Computed values

At the r²SCAN level, In2MgSeS3 in P1, No. 1 (+3.6% [100] uniaxial strain) (remark: without LO-TO splitting) shows a highest-frequency Γ mode without LO–TO splitting of 339 cm^-1.

According to N12, ZnSnS2 in R-3m, No. 166 (remark: without LO-TO splitting) has a highest-frequency Γ mode without LO–TO splitting of 251 cm^-1.

At the PBEsol level, HfCo2Si2 in I4/mmm, No. 139 (ε_biax = +1.5% in the (100) plane, all other strains zero) (remark: without LO-TO splitting) shows a highest-frequency Γ mode without LO–TO splitting of 502 cm^-1.

At the r²SCAN level, Na2TeBr3Cl3 in Cm, No. 8 (remark: without LO-TO splitting) shows a highest-frequency Γ mode without LO–TO splitting of 266 cm^-1.

According to PBEsol, In3PAsSb in Imm2, No. 44 (remark: without LO-TO splitting) has a highest-frequency Γ mode without LO–TO splitting of 285 cm^-1.

According to PBEsol, NiPdP in P-62m, No. 189 (remark: without LO-TO splitting) has a highest-frequency Γ mode without LO–TO splitting of 346 cm^-1.

At the PET-OMat-S (machine-learned potential) level, CdBaO2 in P3_121, No. 152 (remark: without LO-TO splitting) shows a highest-frequency Γ mode without LO–TO splitting of 505 cm^-1.

According to r²SCAN, silicon carbide in Cm, No. 8 (P = 3 GPa) (remark: without LO-TO splitting) has a highest-frequency Γ mode without LO–TO splitting of 1052 cm^-1. When SiC (3-layer polytype, F-43m) at ambient pressure is measured, the highest zone-centre phonon is 795 cm⁻¹ (Raman).

At the PBEsol level, NbCo2Si2 in I4/mmm, No. 139 (biaxial ε∥ = +2.4%, (100) plane) (remark: without LO-TO splitting) shows a highest-frequency Γ mode without LO–TO splitting of 525 cm^-1.

According to HSE06, SnGe2O6 in Ima2 (remark: without LO-TO splitting) has a highest-frequency Γ mode without LO–TO splitting of 972 cm^-1.

According to PET-OMAD-S (machine-learned potential), Be3Zn3Se5Te in P3m1, No. 156 (remark: without LO-TO splitting) has a highest-frequency Γ mode without LO–TO splitting of 544 cm^-1.

At the r²SCAN level, Pt4Rh6LiAu in I4/mmm (remark: without LO-TO splitting) shows a highest-frequency Γ mode without LO–TO splitting of 365 cm^-1.